Calculated properties

* NbSn2 in Fddd, +1% uniaxial strain along [010]: DFT (LDA) volume 21.5 Å³ per atom [measured: unstrained NbSn2 (Fddd): volume 22.12 Å³/atom (diffraction)]
* HfW2Ti5C8 in C2/m: DFT-PBE formation energy -0.69 eV per atom
* KScZr2O6 in Pmm2: DFT-r2SCAN formation energy -3.33 eV per atom
* kalsilite KAlSiO4 in P31c, -2% biaxial strain in the (0001) plane: AM05 volume 14.1 Å³ per atom [measured: unstrained KAlSiO4 (P31c): volume 14.32 Å³/atom (diffraction)]
* Ba3FeHg10 in Pmm2: DFT-PBE net magnetic moment 0.14 μB per atom
* cubic LaCoO3 in Pm-3m, at 6 GPa: DFT-PBEsol net magnetic moment 0.27 μB per atom [measured: LaCoO3 (phase not stated): saturation moment per atom 0.14 μB (film, 10 K, epitaxially strained on LSAT(111))]
* PbSnTe2 in P4/mmm, +0.75% uniaxial strain along [100]: PET-MAD-S 1.6 (machine-learned potential) (remark: without LO-TO splitting) highest zone-center phonon frequency 68 cm⁻¹ [measured: unstrained Pb0.5Sn0.5Te (alloy, cubic rocksalt, Fm-3m): highest zone-centre phonon 29.04 cm⁻¹ (5 K, inelastic neutron scattering)]
* TiW2Ta2 in Cm, -3.6% uniaxial strain along [001], other dimensions held: EAM (force field) energy relative to the unstrained cell 27.27 meV/atom, uniaxial stress, positive in tension -15.15 GPa